Hg2TeSe in P-4m2; SevenNet-l3i5 (machine-learned potential); bulk elastic modulus 38 GPa
chalcopyrite-type ZnGeP2; MACE-MPA-0 (machine-learned potential); bulk elastic modulus 75 GPa [measured: bulk modulus = 79 GPa (energy-dispersive x-ray diffraction in a diamond anvil cell)]
GaAlSe3 in R32; MACE-MPA-0 (machine-learned potential); bulk elastic modulus 67 GPa
CsRbPdCl6 in F-43m; PBEsol; bulk elastic modulus 13 GPa